DFT results

C7H5F2NO (P21), at 2 GPa
functional: r2SCAN+D3(BJ)
volume: 9 Å³ per atom
experiment: C7H5F2NO (P21) at ambient pressure: volume 10.34 Å³/atom (123 K, diffraction)

Gd2Ti2O7 (C2/m)
functional: rigid-ion Morse (force field)
volume: 15 Å³ per atom

SiBr4 (C2/c, monoclinic)
functional: HSE06+D3
volume: 38 Å³ per atom
experiment: SiBr4 (P21/c): volume 33.91 Å³/atom (147 K, diffraction)

La4As2SbBi (P2/m), +1.2% uniaxial strain along [100]
functional: DFT (PBEsol)
volume: 31 Å³ per atom

LiPtSn (F-43m)
functional: SCAN+rVV10
volume: 19 Å³ per atom

N2O (Pnma, orthorhombic)
functional: r2SCAN+D3(BJ)
volume: 14 Å³ per atom

Ta2Ru5Co (P4/mmm), +1.5% biaxial strain in the (100) plane
functional: DFT (PBEsol)
volume: 14 Å³ per atom

chalcopyrite CuInTe2
functional: DFT (PBEsol)
volume: 30 Å³ per atom
experiment: volume 29.33 Å³/atom (diffraction)

V3Zn2 (I4/mmm, tetragonal)
functional: N12
volume: 13 Å³ per atom

NaAuTe2 (C2/m, monoclinic)
functional: optPBE-vdW
volume: 32 Å³ per atom

GaInSbAs (Pmm2, orthorhombic)
functional: DFT (r2SCAN)
volume: 29 Å³ per atom

CH7P7O4 (Pc, monoclinic), -1% biaxial strain in the (100) plane
functional: HSE06+D3
volume: 15 Å³ per atom

Sr3Si2O7 (I4/mmm, tetragonal)
functional: SevenNet-0 (machine-learned potential)
volume: 11 Å³ per atom

NbW2 (Fd-3m, cubic)
functional: DFT (PBEsol)
volume: 17 Å³ per atom

Cs2Rb2AuBr2Cl (P2/m, monoclinic)
functional: PET-OMat-S (machine-learned potential)
volume: 46 Å³ per atom

Ag3BiSe4 (I-42m), -2.4% biaxial strain in the (001) plane
functional: DFT (r2SCAN)
volume: 28 Å³ per atom

Rb2MgH4 (I4/mmm, tetragonal)
functional: AM05
volume: 18 Å³ per atom

Pt5Pd2Zn (I4/mmm, tetragonal), +2.4% biaxial strain in the (100) plane
functional: PET-OMAD-S (machine-learned potential)
volume: 15 Å³ per atom

C6H3I3 (P212121, orthorhombic), at 1.5 GPa
functional: r2SCAN+D3(BJ)
volume: 17 Å³ per atom
experiment: C6H3I3 (P212121) at ambient pressure: volume 18.62 Å³/atom (161 K, diffraction)

Au5Ag4Sb (P3m1, trigonal), at 16 GPa
functional: DFT (PBEsol)
volume: 18 Å³ per atom

Ca2TiBiO6 (R3, rhombohedral)
functional: MACE-MPA-0 (machine-learned potential)
volume: 14 Å³ per atom

Co3Cu (Pmmn, orthorhombic)
functional: EAM (force field)
volume: 11 Å³ per atom

InAlSbAs (P3m1, trigonal)
functional: DFT (r2SCAN)
volume: 29 Å³ per atom

Ti7GaN2 (Fm-3m)
functional: hybrid DFT (HSE06)
volume: 14 Å³ per atom